DFT results

| compound | symmetry | system | method | remark | cell volume per atom [Å3/atom] | experiment |
|---|---|---|---|---|---|---|
| In4Ga3As7 | R3m, No. 160 | -2% biaxial strain parallel to (0001) | DFT (PBEsol) | - | 25.1 | - |
| CsCl-type TiCo | - | - | AM05 | doubtful | 12.6 | - |
| CdZnTe2 | Pmn21 | -1% biaxial strain in the (001) plane | DFT (PBE) | - | 32.3 | - |
| cubic perovskite CsMgF3 | - | - | r2SCAN meta-GGA | - | 14.8 | - |
| In2GaAlSb4 | Cm, No. 8 | +1.5% biaxial strain parallel to (001) | MACE-MPA-0 (machine-learned potential) | - | 33.3 | - |
| MgZnSiGeO6 | R3, No. 146 | - | PET-OMat-S+D3(BJ) (machine-learned potential) | - | 9.5 | - |
| Cu4BiAs3S4 | Pm | +1.6% biaxial strain in the (001) plane | DFT (PBEsol) | - | 20.3 | - |
| rhombohedral KNbO3 | R3m | - | WC | - | 12.9 | KNbO3 (P4mm): volume 12.98 Å³/atom (diffraction) |